DFT results

MACE-MPA-0 (machine-learned potential) gives InAlSe2 (I4/mcm) a bulk modulus of 24 GPa.
PET-OMat-S (machine-learned potential) predicts that Zn2Ca3Si4 (C2/m) has a bulk modulus of 57 GPa.
PET-OMAD-S (machine-learned potential) predicts that Zn3Ag2Rh (P4/mmm) has a bulk modulus of 121 GPa.
GGA-PBEsol predicts that Pb5SrTe6 (P-31m) has a bulk modulus of 41 GPa.
MACE-MPA-0 (machine-learned potential) gives CuBaGe3 (Fmm2) a bulk modulus of 56 GPa.
PET-OMat-S (machine-learned potential) gives CuCoPtTi (P21/m) a bulk modulus of 183 GPa.
r²SCAN gives Au2Y3La (P4/mmm) a bulk modulus of 54 GPa.
SevenNet-0 (machine-learned potential) gives Cd2KF5 (Immm) a bulk modulus of 53 GPa.
GGA-PBEsol gives Ni4Pt4Fe (I4/mmm) a bulk modulus of 248 GPa.
Measurements on ZrO2 (P21/c) find a bulk modulus of 159 GPa (powder, 298 K, synchrotron X-ray diffraction under hydrostatic pressure). GGA-PBEsol gives ZrO2 (Pbcn) a bulk modulus of 113 GPa.
rigid-ion Morse (force field) gives Mg2ZrTiO6 (R3) a bulk modulus of 193 GPa.
GGA-PBEsol predicts that Zr8N2O3 (C2/m) has a bulk modulus of 188 GPa.
HSE predicts that SnTiBa2O6 (P4/mmm) has a bulk modulus of 178 GPa.
GGA-PBEsol gives Al4N3P (P3m1) a bulk modulus of 151 GPa.
SevenNet-l3i5 (machine-learned potential) predicts that Pt4La4Sr (I4/m) has a bulk modulus of 47 GPa.
SevenNet-0 (machine-learned potential) predicts that CoSc2As (Amm2) has a bulk modulus of 109 GPa.